BiSbSe2Te (space group R3m, no. 160) by GW (G0W0 from PBE) → computed bandgap 0.57 eV; vs expt.: BiSbSe2Te (alloy, R-3m): band gap 0.26 eV (5 K, onset of infrared transmittance)
corundum-type In2O3 (space group R-3c), +3% uniaxial strain along [0001] by PBE0@PBE → computed bandgap 3.30 eV; vs expt.: unstrained In2O3 (corundum (α), R-3c): optical gap 3.7 eV
La2LuO6Y (space group P3m1, no. 156) by HSE06@PBE → computed bandgap 6.00 eV
ordered MoS0.5Se1.5 (space group P-6m2, no. 187) by PBE → computed bandgap 0.37 eV
Pb2ZnS3 (space group P3m1) by GW (G0W0 from PBE) → computed bandgap 1.36 eV
ordered LiTa0.5Nb0.5O3 (space group R-3, no. 148) by PBE → computed bandgap 2.79 eV
FeMnTa (space group Amm2, no. 38), -3% strain applied along the [100] axis by PBEsol → computed bandgap 0.00 eV
AlN3ScY (space group Cm, no. 8), +2% strain applied along the [010] axis by HSE06 → computed bandgap 1.42 eV
GeVZn2 (space group P4/mmm, no. 123), with the lattice vectors of HfZn2Ge by PBEsol → computed bandgap 0.00 eV
MnFeNi6 (space group P4/mmm), +0.5% biaxial strain in the (100) plane by PBE → computed bandgap 0.00 eV
CdCo6Ge6 (space group P6/mmm) by PBE → computed bandgap 0.00 eV
OZn, strained +4.5% in shear between [11-20] and [0001] by PBE → computed bandgap 0.85 eV; vs expt.: unstrained OZn (P63mc): band gap 3.35 eV (300 K)